Calculated properties

[DFT (r2SCAN)] orthorhombic TiNb3 in Cmcm (remark: the magnetic order is undecided): largest local moment = 0.23 μ_B, net magnetization = 0.07 T, absolute spin polarisation at the Fermi level = 4 %, energy gain of the FM state over the most stable alternative spin configuration = 1 meV per magnetic atom
[DFT (r2SCAN)] monoclinic Zr2Nb2MoAl in C2/m (remark: the magnetic order is undecided): largest local moment = 0.24 μ_B, net magnetization = 0.08 T, absolute spin polarisation at the Fermi level = 2 %, energy gain of the FM state over the most stable alternative spin configuration = 3 meV per magnetic atom
[DFT (r2SCAN)] rhombohedral Dy2TiAl3 in R-3m (remark: 4f moments left out): largest local moment = 0.66 μ_B, net magnetization = 0.00 T, absolute spin polarisation at the Fermi level = 0.0 %, energy gain of the FM state over the most stable alternative spin configuration = -18 meV per magnetic atom
[r2SCAN+rVV10] NaMn2AuP2 in I4mm: largest local moment = 3.61 μ_B, net magnetization = 0.00 T, energy gain of the FM state over the most stable alternative spin configuration = -468 meV per magnetic atom
[r2SCAN+rVV10] monoclinic BiMnCrS4 in P2/m (remark: the magnetic order is undecided): largest local moment = 4.33 μ_B, net magnetization = 0.67 T, absolute spin polarisation at the Fermi level = 92 %, energy gain of the FM state over the most stable alternative spin configuration = 1 meV per magnetic atom
[DFT (r2SCAN)] orthorhombic Eu3ErGa2 in Pmc2_1 (remark: 4f moments left out; the magnetic order is undecided): largest local moment = 6.93 μ_B, net magnetization = 0.47 T, absolute spin polarisation at the Fermi level = 20 %, energy gain of the FM state over the most stable alternative spin configuration = -11 meV per magnetic atom
[DFT (r2SCAN)] FeRh3 in P63/mmc: largest local moment = 3.36 μ_B, net magnetization = 0.00 T, absolute spin polarisation at the Fermi level = 0.0 %, energy gain of the FM state over the most stable alternative spin configuration = -74 meV per magnetic atom
[DFT (PBE)] C15 YFe2 in Fd-3m: largest local moment = 1.95 μ_B, net magnetization = 0.77 T, absolute spin polarisation at the Fermi level = 1 %, energy gain of the FM state over the most stable alternative spin configuration = 85 meV per magnetic atom; vs expt.: ordered moment 1.77 μB (MgCu2 type, for Fe), saturation moment per atom 1 μB (10 K, saturation magnetisation)
[DFT (r2SCAN)] tetragonal ScZr3Cd4 in I4/mmm (remark: the magnetic order is undecided): largest local moment = 0.49 μ_B, net magnetization = 0.00 T, absolute spin polarisation at the Fermi level = 0.0 %, energy gain of the FM state over the most stable alternative spin configuration = -3 meV per magnetic atom
[DFT (r2SCAN)] gersdorffite (NiAsS) in P2_13: largest local moment = 0.17 μ_B, net magnetization = 0.05 T, absolute spin polarisation at the Fermi level = 40 %, energy gain of the FM state over the most stable alternative spin configuration = 2 meV per magnetic atom
[DFT (r2SCAN)] tetragonal Re2Al3Ge in P4mm: largest local moment = 0.25 μ_B, net magnetization = 0.09 T, absolute spin polarisation at the Fermi level = 62 %, energy gain of the FM state over the most stable alternative spin configuration = 6 meV per magnetic atom
[DFT (r2SCAN)] CeRh6Si4 in P-6m2 (remark: the magnetic order is undecided): largest local moment = 0.30 μ_B, net magnetization = 0.00 T, absolute spin polarisation at the Fermi level = 0.0 %, energy gain of the FM state over the most stable alternative spin configuration = -1 meV per magnetic atom